Task: estimate the r2SCAN+D4 result for Ni [Fm-3m].
Answer: isotropic modulus of rigidity 112 GPa, polycrystalline Young's modulus E 287 GPa, Poisson's ratio (polycrystalline average) 0.288, elastic tensor component C11 319 GPa, elastic tensor component C12 179 GPa and elastic tensor component C13 179 GPa
In experiments on it, the shear modulus is 75 GPa (fcc), the Young's modulus is 207 GPa (bulk), the Poisson's ratio is 0.31 (fcc), the C11 is 248.1 GPa (fcc, 298 K) and the C12 is 154.9 GPa (fcc, 298 K).

Task: estimate the r2SCANh result for grossular (Ca3Al2Si3O12).
Answer: isotropic modulus of rigidity 111 GPa, polycrystalline Young's modulus E 275 GPa, Poisson's ratio (polycrystalline average) 0.238, elastic tensor component C11 333 GPa, elastic tensor component C12 95.5 GPa and elastic tensor component C13 95.5 GPa
When it is measured, the shear modulus is 104 GPa (garnet), the Poisson's ratio is 0.24 (grossular, isotropic mean value for mineral), the C11 is 322 GPa (295 K, Brillouin scattering) and the C12 is 91.2 GPa (grossular, garnet, single crystal, 298 K, 99 mol% grossular).

Q: What does LDA give for cubic ThO2 (thoria) [Fm-3m, No. 225]?
A: The isotropic modulus of rigidity is 101 GPa, the polycrystalline Young's modulus E is 262 GPa, the Poisson's ratio (polycrystalline average) is 0.296, the elastic tensor component C11 is 386 GPa, the elastic tensor component C12 is 129 GPa and the elastic tensor component C13 is 129 GPa.
When it is measured, the shear modulus is 100 GPa (fluorite), the Young's modulus is 250 GPa (298 K), the Poisson's ratio is 0.275 (ceramic, density 9.722 g/cm3), the C11 is 367 GPa (fluorite, single crystal) and the C12 is 106 GPa (fluorite, single crystal, 300 K, ultrasonic pulse-echo).

Task: estimate the BLYP result for rocksalt lanthanum monosulfide.
Answer: isotropic modulus of rigidity 36.0 GPa, polycrystalline Young's modulus E 92.3 GPa, Poisson's ratio (polycrystalline average) 0.283, elastic tensor component C11 162 GPa, elastic tensor component C12 25.3 GPa and elastic tensor component C13 25.3 GPa

Q: What does rev-vdW-DF2 give for fluorite cerium dioxide?
A: The isotropic modulus of rigidity is 76.0 GPa, the polycrystalline Young's modulus E is 200 GPa, the Poisson's ratio (polycrystalline average) is 0.316, the elastic tensor component C11 is 339 GPa, the elastic tensor component C12 is 102 GPa and the elastic tensor component C13 is 102 GPa.
Experimentally, it has a shear modulus of 82.7 GPa (cubic fluorite, ceramic, ultrasonic shear sound speed and XRD density), a Young's modulus of 249 GPa (fluorite, polycrystal, 298 K), a Poisson's ratio of 0.311 (cubic), a C11 of 403 GPa (Brillouin scattering) and a C12 of 105 GPa (Brillouin scattering).

Task: estimate the BLYP result for YbAgGe [P-62m].
Answer: isotropic modulus of rigidity 22.1 GPa, polycrystalline Young's modulus E 58.4 GPa, Poisson's ratio (polycrystalline average) 0.320, elastic tensor component C11 76.3 GPa, elastic tensor component C12 37.4 GPa and elastic tensor component C13 46.7 GPa
Measurements on it find a C11 of 61.8 GPa (hexagonal, single crystal, 4.2 K, zero field, ultrasonic phase comparison).

Q: What does rev-vdW-DF2 give for zincblende copper(I) chloride [F-43m, No. 216]?
A: The isotropic modulus of rigidity is 8.18 GPa, the polycrystalline Young's modulus E is 23.3 GPa, the Poisson's ratio (polycrystalline average) is 0.427, the elastic tensor component C11 is 60.0 GPa, the elastic tensor component C12 is 50.2 GPa and the elastic tensor component C13 is 50.2 GPa.
When it is measured, the shear modulus is 8.9 GPa, the Young's modulus is 24.8 GPa, the Poisson's ratio is 0.396 (zincblende, Hill average from single-crystal stiffnesses, ultrasonic pulse), the C11 is 45.5 GPa (cubic) and the C12 is 36.2 GPa (sphalerite, 300 K).

Q: What does B3LYP give for cubic CaB6 (calcium hexaboride) [Pm-3m, No. 221]?
A: The isotropic modulus of rigidity is 91.2 GPa, the polycrystalline Young's modulus E is 228 GPa, the Poisson's ratio (polycrystalline average) is 0.250, the elastic tensor component C11 is 446 GPa, the elastic tensor component C12 is 5.3 GPa and the elastic tensor component C13 is 5.3 GPa.
As measured, it has a Young's modulus of 451 GPa (298 K).

Q: What does r2SCAN+D3 give for ZrSiS [P4/nmm]?
A: The isotropic modulus of rigidity is 99.8 GPa, the polycrystalline Young's modulus E is 242 GPa, the Poisson's ratio (polycrystalline average) is 0.211, the elastic tensor component C11 is 281 GPa, the elastic tensor component C12 is 75.5 GPa and the elastic tensor component C13 is 81.5 GPa.

Q: What does BEEF-vdW give for nitinol austenite?
A: The isotropic modulus of rigidity is 27.9 GPa, the polycrystalline Young's modulus E is 78.9 GPa, the Poisson's ratio (polycrystalline average) is 0.415, the elastic tensor component C11 is 172 GPa, the elastic tensor component C12 is 147 GPa and the elastic tensor component C13 is 147 GPa.
Measurements on TiNi (Pm-3m) find a Young's modulus of 83 GPa (austenite, approximate value), a Poisson's ratio of 0.33 (austenite), a C11 of 180 GPa (B2) and a C12 of 150 GPa (B2). Measurements on TiNi (phase not stated) find a shear modulus of 27 GPa (parent (austenite) phase).

Q: What does r2SCAN0 give for MgO [Fm-3m]?
A: The isotropic modulus of rigidity is 144 GPa, the polycrystalline Young's modulus E is 340 GPa, the Poisson's ratio (polycrystalline average) is 0.182, the elastic tensor component C11 is 334 GPa, the elastic tensor component C12 is 99.7 GPa and the elastic tensor component C13 is 99.7 GPa.
Measurements on MgO (Fm-3m) find a shear modulus of 130 GPa (periclase, 298 K), a Young's modulus of 305 GPa (ceramic), a Poisson's ratio of 0.18 (295 K, Voigt-Reuss-Hill average of measured elastic constants), a C11 of 297.8 GPa (single crystal, 300 K) and a C12 of 95.08 GPa (NaCl type, single crystal, 298 K, adiabatic).

Q: What does LDA give for spinel zinc gallate?
A: The isotropic modulus of rigidity is 88.3 GPa, the polycrystalline Young's modulus E is 232 GPa, the Poisson's ratio (polycrystalline average) is 0.312, the elastic tensor component C11 is 282 GPa, the elastic tensor component C12 is 166 GPa and the elastic tensor component C13 is 166 GPa.
As measured, it has a Young's modulus of 227 GPa (polycrystal).

Q: What does r2SCAN+D3 give for tetragonal BiCuOSe (bismuth copper oxyselenide) [P4/nmm, No. 129]?
A: The isotropic modulus of rigidity is 37.1 GPa, the polycrystalline Young's modulus E is 98.0 GPa, the Poisson's ratio (polycrystalline average) is 0.322, the elastic tensor component C11 is 163 GPa, the elastic tensor component C12 is 69.9 GPa and the elastic tensor component C13 is 66.2 GPa.
Measurements on it find a Young's modulus of 76.5 GPa (298 K) and a Poisson's ratio of 0.25.

Task: estimate the rVV10 result for α-zirconium.
Answer: isotropic modulus of rigidity 35.5 GPa, polycrystalline Young's modulus E 94.8 GPa, Poisson's ratio (polycrystalline average) 0.335, elastic tensor component C11 148 GPa, elastic tensor component C12 66.3 GPa and elastic tensor component C13 66.6 GPa
When Zr (P63/mmc) is measured, the shear modulus is 36.2 GPa (hcp, commercially pure (unalloyed reactor grade and grade 702)), the Young's modulus is 99 GPa (polycrystal, 325 K, quasistatic, commercial heat-exchanger material), the Poisson's ratio is 0.35 (α (hcp), 298 K), the C11 is 144 GPa, the C12 is 72.8 GPa (hcp, single crystal, 298 K) and the C13 is 65.3 GPa (single crystal, 298 K).

Q: What does MS2 give for CrOCl [Pmmn]?
A: The isotropic modulus of rigidity is 19.9 GPa, the polycrystalline Young's modulus E is 49.2 GPa, the Poisson's ratio (polycrystalline average) is 0.235, the elastic tensor component C11 is 174 GPa, the elastic tensor component C12 is 27.7 GPa and the elastic tensor component C13 is 2.8 GPa.

Q: What does vdW-DF2 give for bertrandite Be4Si2O7(OH)2?
A: The isotropic modulus of rigidity is 75.2 GPa, the polycrystalline Young's modulus E is 171 GPa, the Poisson's ratio (polycrystalline average) is 0.137, the elastic tensor component C11 is 220 GPa, the elastic tensor component C12 is 17.6 GPa and the elastic tensor component C13 is 28.2 GPa.

Q: What does PBE+U give for hexagonal CsMnBr3 (cesium manganese bromide) [P63/mmc, No. 194]?
A: The isotropic modulus of rigidity is 3.48 GPa, the polycrystalline Young's modulus E is 9.45 GPa, the Poisson's ratio (polycrystalline average) is 0.357, the elastic tensor component C11 is 19.1 GPa, the elastic tensor component C12 is 6.9 GPa and the elastic tensor component C13 is 3.9 GPa.

Q: What does r2SCAN+rVV10 give for matlockite-type lead fluorobromide?
A: The isotropic modulus of rigidity is 20.2 GPa, the polycrystalline Young's modulus E is 53.4 GPa, the Poisson's ratio (polycrystalline average) is 0.319, the elastic tensor component C11 is 83.8 GPa, the elastic tensor component C12 is 44.3 GPa and the elastic tensor component C13 is 40.0 GPa.

Task: estimate the r2SCANh result for tetragonal LiYF4 (yttrium lithium fluoride) [I41/a, No. 88].
Answer: isotropic modulus of rigidity 34.4 GPa, polycrystalline Young's modulus E 91.4 GPa, Poisson's ratio (polycrystalline average) 0.328, elastic tensor component C11 127 GPa, elastic tensor component C12 57.5 GPa and elastic tensor component C13 65.6 GPa
In the lab, it shows a shear modulus of 32 GPa, a Young's modulus of 75.8 GPa (tetragonal), a Poisson's ratio of 0.33 (laser rod material), a C11 of 121 GPa (tetragonal, single crystal, 298 K), a C12 of 60.9 GPa (single crystal) and a C13 of 52.6 GPa (single crystal).

Task: estimate the r2SCANh result for wulfenite (lead molybdate).
Answer: isotropic modulus of rigidity 26.3 GPa, polycrystalline Young's modulus E 70.7 GPa, Poisson's ratio (polycrystalline average) 0.346, elastic tensor component C11 114 GPa, elastic tensor component C12 72.4 GPa and elastic tensor component C13 55.5 GPa
When it is measured, the shear modulus is 25.05 GPa (298 K, Hill average from single-crystal elastic constants, ultrasonic pulse), the Young's modulus is 66 GPa, the Poisson's ratio is 0.35, the C11 is 108 GPa (experiment of Gabrielyan 1975), the C12 is 68.3 GPa (single crystal) and the C13 is 52.8 GPa (single crystal).

Q: What does optB88-vdW give for cubic potassium zinc fluoride?
A: The isotropic modulus of rigidity is 36.9 GPa, the polycrystalline Young's modulus E is 95.6 GPa, the Poisson's ratio (polycrystalline average) is 0.297, the elastic tensor component C11 is 134 GPa, the elastic tensor component C12 is 50.8 GPa and the elastic tensor component C13 is 50.8 GPa.
Experiment gives it a shear modulus of 39.2 GPa (cubic perovskite, 295 K, Hill average of measured single-crystal elastic constants, ultrasonic pulse), a Poisson's ratio of 0.289 (cubic perovskite, 295 K, Hill average of measured single-crystal elastic constants, ultrasonic pulse), a C11 of 134.5 GPa and a C12 of 52.7 GPa.

Task: estimate the LDA result for rocksalt potassium fluoride.
Answer: isotropic modulus of rigidity 21.2 GPa, polycrystalline Young's modulus E 54.7 GPa, Poisson's ratio (polycrystalline average) 0.292, elastic tensor component C11 96.3 GPa, elastic tensor component C12 17.4 GPa and elastic tensor component C13 17.4 GPa
Experiment gives it a shear modulus of 16.41 GPa (rock salt, 300 K, Hill average of single-crystal constants, ultrasonic pulse), a Young's modulus of 41 GPa, a Poisson's ratio of 0.274 (298 K), a C11 of 67.06 GPa (single crystal, 240 K) and a C12 of 14.6 GPa (NaCl structure, single crystal, 298 K, adiabatic, ultrasonic).

Task: estimate the r2SCANh result for Ti2AlN [P63/mmc].
Answer: isotropic modulus of rigidity 136 GPa, polycrystalline Young's modulus E 324 GPa, Poisson's ratio (polycrystalline average) 0.193, elastic tensor component C11 359 GPa, elastic tensor component C12 76.4 GPa and elastic tensor component C13 97.0 GPa
Experiment gives it a shear modulus of 120 GPa (speed of sound), a Young's modulus of 235 GPa (ceramic, approximate, 96 wt% pure, hot-pressed at 1300 C, ultrasonic) and a Poisson's ratio of 0.18 (MAX phase, hexagonal).

Task: estimate the vdW-DF-cx result for rock-salt EuS [Fm-3m].
Answer: isotropic modulus of rigidity 43.5 GPa, polycrystalline Young's modulus E 105 GPa, Poisson's ratio (polycrystalline average) 0.209, elastic tensor component C11 165 GPa, elastic tensor component C12 8.0 GPa and elastic tensor component C13 8.0 GPa
Experiment gives it a C11 of 131 GPa (cubic, 77 K) and a C12 of 11 GPa (cubic, 77 K).

Task: estimate the PBE+D3 result for stibnite Sb2S3 [Pnma].
Answer: isotropic modulus of rigidity 19.6 GPa, polycrystalline Young's modulus E 49.3 GPa, Poisson's ratio (polycrystalline average) 0.256, elastic tensor component C11 41.8 GPa, elastic tensor component C12 18.7 GPa and elastic tensor component C13 15.4 GPa

Task: estimate the HSEsol result for ZnO (zinc oxide).
Answer: isotropic modulus of rigidity 46.6 GPa, polycrystalline Young's modulus E 127 GPa, Poisson's ratio (polycrystalline average) 0.366, elastic tensor component C11 225 GPa, elastic tensor component C12 134 GPa and elastic tensor component C13 118 GPa
In experiments on ZnO (P63mc), the shear modulus is 45.5 GPa (single crystal, 298 K), the Young's modulus is 123.5 GPa (bulk reference value, conventional grain size), the Poisson's ratio is 0.358 (hexagonal, polycrystal, 293 K), the C11 is 209.7 GPa (single crystal), the C12 is 117.7 GPa (wurtzite, 298 K) and the C13 is 105.1 GPa (single crystal, 300 K).

Q: What does optB88-vdW give for B32 LiIn?
A: The isotropic modulus of rigidity is 8.01 GPa, the polycrystalline Young's modulus E is 22.3 GPa, the Poisson's ratio (polycrystalline average) is 0.389, the elastic tensor component C11 is 34.1 GPa, the elastic tensor component C12 is 33.1 GPa and the elastic tensor component C13 is 33.1 GPa.
In the lab, it shows a C11 of 55.89 GPa (single crystal, 293 K, ultrasonic) and a C12 of 41.69 GPa (single crystal, 293 K, ultrasonic).

Task: estimate the PBEsol result for zinc-blende InAs [F-43m].
Answer: isotropic modulus of rigidity 26.6 GPa, polycrystalline Young's modulus E 68.8 GPa, Poisson's ratio (polycrystalline average) 0.294, elastic tensor component C11 78.6 GPa, elastic tensor component C12 44.2 GPa and elastic tensor component C13 44.2 GPa
When it is measured, the shear modulus is 29.5 GPa (isotropic average of measured elastic constants), the Young's modulus is 76 GPa (polycrystal), the Poisson's ratio is 0.3, the C11 is 83 GPa (zincblende, 298 K) and the C12 is 45.26 GPa (zinc blende, 300 K).

Q: What does B3LYP give for szomolnokite (FeSO4·H2O)?
A: The isotropic modulus of rigidity is 24.6 GPa, the polycrystalline Young's modulus E is 62.5 GPa, the Poisson's ratio (polycrystalline average) is 0.272, the elastic tensor component C11 is 109 GPa, the elastic tensor component C12 is 53.1 GPa and the elastic tensor component C13 is 26.9 GPa.

Task: estimate the r²SCAN result for chalcopyrite CuAlS2 [I-42d].
Answer: isotropic modulus of rigidity 38.7 GPa, polycrystalline Young's modulus E 101 GPa, Poisson's ratio (polycrystalline average) 0.309, elastic tensor component C11 119 GPa, elastic tensor component C13 73.4 GPa and elastic tensor component C44 53.4 GPa

Task: estimate the PBE result for half-Heusler HfCoSb.
Answer: isotropic modulus of rigidity 82.3 GPa, polycrystalline Young's modulus E 207 GPa, Poisson's ratio (polycrystalline average) 0.256, elastic tensor component C11 272 GPa, elastic tensor component C12 75.3 GPa and elastic tensor component C13 75.3 GPa
When it is measured, the Young's modulus is 192 GPa (half-Heusler, polycrystal, spark plasma sintered, PEM).

Q: What does r2SCAN0 give for manganese metasilicate clinopyroxene?
A: The isotropic modulus of rigidity is 51.1 GPa, the polycrystalline Young's modulus E is 128 GPa, the Poisson's ratio (polycrystalline average) is 0.253, the elastic tensor component C11 is 213 GPa, the elastic tensor component C12 is 91.7 GPa and the elastic tensor component C13 is 78.0 GPa.